formula, space group, system, functional, remark, result, expt.
CuIr, P4/mmm, -, GGA-PBEsol, -, directionally averaged resistivity–mean free path product 4.375 10⁻¹⁶ Ω m²; basal-plane resistivity scaling figure of merit (ρ_0λ) 4.034 10⁻¹⁶ Ω m²; product of resistivity and electron mean free path along the c direction 5.263 10⁻¹⁶ Ω m²; Poisson's ratio (Hill) 0.357; longitudinal sound speed in the polycrystalline material 4.742 km s⁻¹; shear sound speed (polycrystalline) 2.234 km s⁻¹, -
SnSi3CGe3, Amm2, uniaxial strain ε = -2% along [010], SCAN, -, density of states within about 0.2 eV of the Fermi energy 0.225 states/eV per atom, -
TiSn3O8, Immm, -3% uniaxial strain along [100], rigid-ion Morse (force field), without LO-TO splitting, ω_max(Γ) 885 1/cm, -
ordered In0.75Ga0.25Sb0.25P0.75, R3m, "(0001) biaxial strain, ε = -1.5%", LDA, -, strain energy per atom 4.860 meV atom⁻¹; mean in-plane stress σ_∥ (positive = tensile) -2.023 GPa, -
rutile SnO2, P4_2/mnm, uniaxial strain ε = -1.5% along [001], revPBE, without LO-TO splitting, ω_max(Γ) 678 1/cm, "unstrained SnO2 (rutile, P42/mnm): highest zone-centre phonon = 776 cm⁻¹ (B2g Raman)"
NaNbO3, Amm2, uniaxial strain ε = -3% along [010], HSE06@PBE, -, calculated band gap E_g 3.91 eV, "NaNbO3 (Pbcm): optical gap = 3.5 eV (at an unstated temperature, by electron energy-loss spectroscopy, on a polycrystal)"
ReSSe, R3m, -, r2SCAN+D3(BJ), -, unit-cell edge length a 3.211 Å; c 18.80 Å; D_calc 8.817 g/cc; mean nearest-neighbor separation 2.428 Å, -
ordered GaTe0.25Se0.5S0.25, P3m1, "(0001) biaxial strain, ε = -4.5%", PET-MAD-S 1.6+D3(BJ) (machine-learned potential), -, minimum optical phonon frequency ω_min at the Γ point (imaginary modes negative) 19.28 1/cm, -
β-MoSi2, P6_222, "(0001) biaxial strain, ε = +3%", PET-OMat-S (machine-learned potential), -, minimum optical phonon frequency ω_min at the Γ point (imaginary modes negative) 174.1 1/cm, -
Rb2Zr2O5, P4/mmm, -, GGA-PBEsol, doubtful: it includes the strain energy of another functional's geometry, formation energy -2.75 eV atom⁻¹, -
A-La2O3, -, at 6 gigapascals, PBE0@PBE, -, calculated band gap E_g 6.41 eV, "La2O3 (P-3m1) at ambient pressure: band gap = 6.0 eV (indirect, approximate)"
ordered Sn0.5Ge0.5S, -, "isolated sheet, lattice parameters set to SnGeSe2 values", GGA-PBE, -, mean nearest-neighbor separation 2.486 Å; vertical height h between the lowest and highest atoms 2.633 Å; average distance from the S site to the atoms in its nearest-neighbour shell 2.791 Å, -
NiAgIn4, I422, "(001) biaxial strain, ε = +1%", GGA-PBE, -, mean atomic volume 21.3 Å³/atom, -
FePt2Cu, Pmmm, -, GGA-PBEsol, -, longest Fe–neighbour distance in the first coordination sphere 2.747 Å, -
BaTiO2S, Pm, "ε = -2.4% along [010], all other strain components zero", GGA-PBEsol, -, calculated E_g (direct) 1.700 eV, -
ordered Si0.5Ge0.5, P3m1, at 2 gigapascals, PBE0, -, calculated band gap E_g 1.65 eV, "Si0.5Ge0.5 (alloy, amorphous): optical gap = 1.45 eV (film, hydrogenated a-Si,Ge:H, about 50 at.% Ge, glow discharge, Tauc plot)"
ZrMoN2, P-3m1, -, GGA-PBEsol, -, unit-cell edge length a 2.935 Å; c 5.804 Å; D_calc 8.254 g/cc; mean nearest-neighbor separation 2.205 Å; minimum first-shell coordination distance d_min of N 2.178 Å; longest N–neighbour distance in the first coordination sphere 2.285 Å, -
zinc-blende AlP, F-43m, -, GFN1-xTB (tight binding), -, bulk elastic modulus 70 GPa, bulk modulus = 95 GPa
Ca6MnFe3O12, C2, -, PBE+U, -, magnetization M 0.04 μB/atom, -
CuIn, Pm-3m, -, r²SCAN, -, density of states within about 0.2 eV of the Fermi energy 0.375 states/eV per atom, -
ordered GeS0.25Se0.5Te0.25, Pmm2, -, WC, -, minimum optical phonon frequency ω_min at the Γ point (imaginary modes negative) -97.15 1/cm, -
ordered Na0.5Li0.5V2O4, P-1, -, PBE+U, -, maximum spin magnetic moment on a single atom 1.880 μB, -
HfZrTiN3, P3m1, -3% biaxial strain in the (0001) plane, GGA-PBEsol, -, density of states within about 0.2 eV of the Fermi energy 0.327 states/eV per atom; strain energy per atom 29.98 meV atom⁻¹; mean in-plane stress σ_∥ (positive = tensile) -15.59 GPa, -
ordered TaPtS2.5Se1.5, Pm, -, LDA, -, density of states within about 0.4 eV of the Fermi energy 0.247 states/eV per atom, -